First-principles data

rhombohedral SbInF$_6$ (space group R$\bar{3}$, no. 148), biaxially strained by -2.25% in the (0001) plane, cell otherwise fixed by HSE (remark: doubtful: it relaxed to a cell whose proportions differ from the given one's by over 8%) => calculated min. direct gap 4.811 eV, harmonic mean of the directional hole effective masses 1.245 m_e, E(ε) − E(0) 3.017 meV per atom, average of the two in-plane principal stresses (tension taken as positive) -0.375 GPa
KNaTlPO4 (space group I-4) by DSH => calculated min. direct gap 6.538 eV
wurtzite CdSe (space group P6$_3$mc, no. 186), sheared by +2.25% between the [0001] and [11$\bar{2}$0] axes by r²SCAN => calculated min. direct gap 1.080 eV [experimental value: unstrained CdSe (P63mc): band gap = 1.7 eV (bulk)]
Rb3K2AuSb2 (space group R-3m) by DD-RSH-CAM+SOC => calculated min. direct gap 1.870 eV
Ga3Al2P4As (space group R3m), on the lattice of In3Al2P4As by HSE => calculated min. direct gap 1.379 eV
rhombohedral Hg$_3$Zn$_2$STe$_4$ (space group R3m, no. 160) by HSE => calculated min. direct gap 0.269 eV
monoclinic Rb$_2$Na$_2$Cu$_2$SbP (space group Pm, no. 6) by r²SCAN => calculated min. direct gap 0.908 eV
orthorhombic Cu$_2$ZnSiS$_4$ (space group Pmn2$_1$, no. 31), +1.5% uniaxial strain parallel to [001] by HSE => calculated min. direct gap 2.674 eV, median optical transition energy E$_{med}$ 7.364 eV [experimental value: unstrained Cu2ZnSiS4 (wurtz-stannite, Pmn21): smallest direct gap = 3.39 eV (single crystal, E perpendicular to c, extrapolated to 0 K, piezoreflectance)]
rhombohedral Mg$_2$Cd$_5$Se$_2$Te$_5$ (space group R3m, no. 160) by HSE => calculated min. direct gap 1.334 eV
CsYHgSe3 (space group Cmcm) by M08-HX => calculated min. direct gap 4.607 eV [experimental value: band gap = 2.54 eV (orthorhombic, single crystal, (001) face, measured on (001) crystal face)]
hexagonal ScIn$_3$C$_3$ (space group P6$_3$/mmc, no. 194) by HSE => calculated min. direct gap 1.113 eV, harmonic mean of the directional hole effective masses 0.234 m_e
cubic Cs$_2$TlAlCl$_6$ (space group Fm$\bar{3}$m, no. 225), biaxially strained by +1.5% in the (111) plane, cell otherwise fixed by DD-PBE0 => calculated min. direct gap 6.528 eV
COS (space group R3m), at 1.5 GPa by r²SCAN-L => calculated min. direct gap 4.891 eV
C6H7NO3 (space group P21/m), at 1.5 GPa by LDA => calculated min. direct gap 3.175 eV
triclinic InSeCl$_7$ (space group P1, no. 1) by rev-vdW-DF2 => calculated min. direct gap 2.676 eV
cubic BeO (space group Fm$\bar{3}$m, no. 225) by HSE => calculated min. direct gap 10.79 eV, harmonic mean of the directional hole effective masses 0.907 m_e [experimental value: BeO (wurtzite, P63mc): band gap = 10.6 eV]